Calculated properties

1. Cd3HgMn2Te6 (#156), lattice fixed to that of Cd3HgZn2Te6: HSE magnetic moment 0.83 μB/atom
2. full-Heusler Co2FeAl, -3% biaxial strain parallel to (001), zero out-of-plane strain: LDA magnetic moment 1.16 μB/atom [measured: unstrained Co2FeAl (Fm-3m): saturation moment per atom = 1.317 μB]
3. CeZn2GaAl (#44): GGA-PBEsol magnetic moment 0.14 μB/atom
4. inverse Heusler Fe2CoGe: r2SCAN+SOC magnetic moment 1.48 μB/atom [measured: saturation moment per atom = 1.35 μB (polycrystal, 5 K, SQUID magnetometry at 5 T)]
5. Ir2FeNi (I-4m2): r2SCAN+rVV10 magnetic moment 0.99 μB/atom
6. CoO (#131): OFR2 magnetic moment 0.19 μB/atom
7. L12 Fe3Al: PBEsol+SOC magnetic moment 1.72 μB/atom [measured: Fe3Al (Fm-3m): saturation moment per atom = 1.3 μB]
8. Fe3MnB2 (#42): r2SCAN+rVV10 magnetic moment 1.60 μB/atom
9. Sr3Fe2PbO9 (P-3m1): GGA-PBEsol (remark: doubtful: it relaxed to a cell whose proportions differ from the given one's by over 8%) magnetic moment 0.40 μB/atom
10. AgCuF6 (#149), [11-20]–[1-100] shear strain: +3.6%: SCAN+rVV10 magnetic moment 0.00 μB/atom
11. LiSrCuCl6 (P312): GGA-PBEsol magnetic moment 0.22 μB/atom
12. MnCuGa (P63/mmc), +2.4% biaxial strain in the (11-20) plane: GGA-PBEsol magnetic moment 0.97 μB/atom
13. Co2FeSi (Fm-3m), +2.25% biaxial strain in the (001) plane, other dimensions held: r²SCAN magnetic moment 1.50 μB/atom [measured: unstrained Co2FeSi (L2_1 Heusler, Fm-3m): saturation moment per atom = 1.5 μB]
14. Co3PtN (Pm-3m): BEEF-vdW magnetic moment 1.05 μB/atom
15. stannite Cu2MnSnS4, ε_biax = +0.5% in the (110) plane: r²SCAN magnetic moment 0.62 μB/atom [measured: unstrained Cu2MnSnS4 (I-42m): saturation moment per atom = 0.5875 μB (in a saturating field, 1.4 K, vibrating-sample magnetometry)]
16. SrMn2Sb2 (P-3m1), -1% biaxial strain in the (0001) plane: HSE (remark: not the ground state; doubtful: it relaxed to a cell whose proportions differ from the given one's by over 8%) magnetic moment 2.00 μB/atom
17. BaEu4Li (P4/mmm): GGA-PBEsol magnetic moment 5.12 μB/atom
18. Heusler FeCo2Ge (#225), under uniaxial strain of -0.8% in the [111] direction: MS0 magnetic moment 1.50 μB/atom [measured: unstrained FeCo2Ge (full-Heusler, Fm-3m): saturation moment per atom = 1.425 μB]
19. rhombohedral BiFeO3 (R3c), -0.5% uniaxial strain along [0001]: PBEsol+SOC magnetic moment 0.00 μB/atom [measured: BiFeO3 (perovskite): saturation moment per atom = 0.01 μB (in a saturating field, 5 K, weak ferromagnetism of canted antiferromagnet, epitaxial film, SQUID magnetometry)]
20. L12 MnPt3 (#221): AM05+SOC magnetic moment 1.04 μB/atom [measured: saturation moment per atom = 1.03 μB (Cu3Au type, 77 K)]
21. Ba3IrO6 (C2/m): PBEsol+SOC (remark: not the ground state) magnetic moment 0.23 μB/atom
22. YVOSe2 (C2/m), at 10 GPa: MS0 magnetic moment 0.40 μB/atom
23. Mn2Ge (#194): r²SCAN magnetic moment 2.14 μB/atom
24. Rh2Cu3 (R-3m): AM05+SOC magnetic moment 0.31 μB/atom